First-principles data

- Cd4NSbBr2 in I-4m2: PET-OMAD-S (machine-learned potential) (remark: without LO-TO splitting) maximum zone-center phonon frequency (no LO-TO splitting) 552 1/cm
- Al2GaSb3 in P3m1: SevenNet-0+D3(BJ) (machine-learned potential) (remark: without LO-TO splitting) maximum zone-center phonon frequency (no LO-TO splitting) 291 1/cm
- ordered Hf0.5Ti0.5TaSi2 in Pmmm: PET-OMat-S (machine-learned potential) (remark: without LO-TO splitting) maximum zone-center phonon frequency (no LO-TO splitting) 382 1/cm
- ZnGeN2 in R3m, uniaxially strained by +2% along [0001], zero transverse strain: PET-OMAD-S+D3(BJ) (machine-learned potential) (remark: without LO-TO splitting) maximum zone-center phonon frequency (no LO-TO splitting) 759 1/cm; vs experiment: unstrained ZnGeN2 (Pna21): highest zone-centre phonon = 785.9 cm⁻¹ (single crystal, polarized micro-Raman)
- hcp Cu in P63/mmc: EAM (force field) (remark: without LO-TO splitting) maximum zone-center phonon frequency (no LO-TO splitting) 260 1/cm
- ZnSnAs2 in P-4m2: PBE (remark: without LO-TO splitting) maximum zone-center phonon frequency (no LO-TO splitting) 222 1/cm
- hexagonal-diamond Ge in P63/mmc, +1% strain applied along the [11-20] axis: SCAN (remark: without LO-TO splitting) maximum zone-center phonon frequency (no LO-TO splitting) 294 1/cm; vs experiment: unstrained Ge (4-layer polytype, P63/mmc): highest zone-centre phonon = 299 cm⁻¹ (powder, Raman)
- NbPt2 in Immm: PBEsol (remark: without LO-TO splitting) maximum zone-center phonon frequency (no LO-TO splitting) 199 1/cm
- Y4P2O3 in P-6m2: SevenNet-0+D3(BJ) (machine-learned potential) (remark: without LO-TO splitting) maximum zone-center phonon frequency (no LO-TO splitting) 548 1/cm
- ordered ZnSn0.5Ge0.5O3 in R3: MACE-MPA-0+D3(BJ) (machine-learned potential) (remark: without LO-TO splitting) maximum zone-center phonon frequency (no LO-TO splitting) 685 1/cm
- Co2RuSi6 in I4/mmm: PET-OMat-S (machine-learned potential) (remark: without LO-TO splitting) maximum zone-center phonon frequency (no LO-TO splitting) 367 1/cm
- AgLi5Te3 in P-62m: PET-OMAD-S (machine-learned potential) (remark: without LO-TO splitting) maximum zone-center phonon frequency (no LO-TO splitting) 424 1/cm
- Sn7Pt3 in Im-3m: PET-OMAD-S (machine-learned potential) (remark: without LO-TO splitting) maximum zone-center phonon frequency (no LO-TO splitting) 201 1/cm
- SiC in P3m1, +3% uniaxial strain along [0001]: PBEsol (remark: without LO-TO splitting) maximum zone-center phonon frequency (no LO-TO splitting) 873 1/cm; vs experiment: unstrained SiC (3-layer polytype, F-43m): highest zone-centre phonon = 795 cm⁻¹ (Raman)
- vacancy-ordered double perovskite Cs2SnCl6 in Fm-3m: PBE (remark: without LO-TO splitting) maximum zone-center phonon frequency (no LO-TO splitting) 280 1/cm; vs experiment: highest zone-centre phonon = 308 cm⁻¹ (vacancy-ordered double perovskite, powder, Raman spectroscopy)
- NbCrPb in P-62m: MACE-MPA-0 (machine-learned potential) (remark: doubtful: it relaxed to a cell whose proportions differ from the given one's by over 8%; without LO-TO splitting) maximum zone-center phonon frequency (no LO-TO splitting) 184 1/cm
- W2Ti in Fmmm: MACE-MPA-0 (machine-learned potential) (remark: without LO-TO splitting) maximum zone-center phonon frequency (no LO-TO splitting) 239 1/cm
- ZnTh2 in I4/mcm: PBEsol (remark: without LO-TO splitting) maximum zone-center phonon frequency (no LO-TO splitting) 159 1/cm
- Mn2SrO4 in C2/c: PET-OMat-S (machine-learned potential) (remark: without LO-TO splitting) maximum zone-center phonon frequency (no LO-TO splitting) 606 1/cm
- Ag3Fe3Se4 in Cm: PET-OMat-S (machine-learned potential) (remark: without LO-TO splitting) maximum zone-center phonon frequency (no LO-TO splitting) 230 1/cm
- rock-salt VH in Fm-3m: PBEsol (remark: without LO-TO splitting) maximum zone-center phonon frequency (no LO-TO splitting) 1048 1/cm
- Sb2S3 in R-3m: SevenNet-0+D3(BJ) (machine-learned potential) (remark: without LO-TO splitting) maximum zone-center phonon frequency (no LO-TO splitting) 299 1/cm
- AlSc5N6 in R32: PBEsol (remark: without LO-TO splitting) maximum zone-center phonon frequency (no LO-TO splitting) 660 1/cm
- Al2NiRu in P4/mmm, shear strain of +3% between the [100] and [001] directions: PBEsol (remark: without LO-TO splitting) maximum zone-center phonon frequency (no LO-TO splitting) 388 1/cm
- Hg4CsAs3 in P4/mmm: PET-OMat-S (machine-learned potential) (remark: without LO-TO splitting) maximum zone-center phonon frequency (no LO-TO splitting) 129 1/cm
- ordered InSe0.5S0.5 in P-6m2: LDA (remark: without LO-TO splitting) maximum zone-center phonon frequency (no LO-TO splitting) 282 1/cm
- NiLiAsO4 in I-4: PET-OMat-S (machine-learned potential) (remark: without LO-TO splitting) maximum zone-center phonon frequency (no LO-TO splitting) 764 1/cm
- ordered In0.5Ga0.5S in P-6m2: optB88-vdW (remark: without LO-TO splitting) maximum zone-center phonon frequency (no LO-TO splitting) 313 1/cm
- Zn2MgS3 in P3m1: PBEsol (remark: without LO-TO splitting) maximum zone-center phonon frequency (no LO-TO splitting) 414 1/cm
- TaScO4 in P-4m2: PBEsol (remark: without LO-TO splitting) maximum zone-center phonon frequency (no LO-TO splitting) 682 1/cm
- AgF in Pm-3m, -1% biaxial strain in the (001) plane: PBEsol (remark: without LO-TO splitting) maximum zone-center phonon frequency (no LO-TO splitting) 167 1/cm; vs experiment: unstrained AgF (Fm-3m): zone-centre TO phonon = 176 cm⁻¹ (low temperature)
- Si in Ia-3, -1.5% biaxial strain in the (001) plane: SCC-DFTB (tight binding) (remark: without LO-TO splitting) maximum zone-center phonon frequency (no LO-TO splitting) 479 1/cm; vs experiment: unstrained Si (diamond cubic, Fd-3m): highest zone-centre phonon = 520 cm⁻¹ (single crystal, micro-Raman)